compound & space group & theory & theoretical band gap [eV] & experimental value \\
\hline
RbLiO & Pnma & PBE & 2.3 & - \\
Na$_{2}$BeSi$_{5}$O$_{12}$ & #20 & r2SCAN & 5.0 & - \\
rubidium ozonide & #4 & r2SCAN & 1.6 & - \\
MnTi$_{2}$O$_{4}$ (manganese titanium oxide) & #88 & r2SCAN+U & 0.8 & - \\
LiGaS2 & I-42d & HSE06 & 4.3 & LiGaS2 (Pna21): band gap = 3.93 eV (300 K, optical absorption) \\
alpha-barium pentafluoroaluminate & - & an optimally tuned hybrid with spin-orbit coupling & 13.3 & - \\
PbAu2S2 & P41212 & DD-RSH-CAM with spin-orbit coupling & 1.9 & - \\
Na$_{2}$AgTaS$_{4}$ (sodium silver tantalum sulfide) & #82 & r2SCAN+rVV10 & 1.3 & - \\
Na4AuSb2 & R-3m & r2SCAN+rVV10 & 0.0 & - \\
RbCd$_{4}$P$_{3}$ (rubidium cadmium phosphide) & #123 & r2SCAN+rVV10 & 0.8 & - \\
Li$_{6}$CaHfO$_{6}$ (lithium calcium hafnium oxide) & #146 & HSE06 & 6.7 & - \\
CuFe$_{3}$O$_{6}$ (copper iron oxide) & #148 & r2SCAN & 0.5 & - \\
Lu4Bi2O9 & C2/m & r2SCAN & 3.1 & - \\
Na$_{4}$Pd$_{9}$Sn$_{3}$ intermetallic & #221 & r2SCAN & 0.0 & - \\
AgZnVS4 & I-4 & HSE06 & 1.3 & - \\
potassium metaborate & #122 & HSE06 & 8.3 & - \\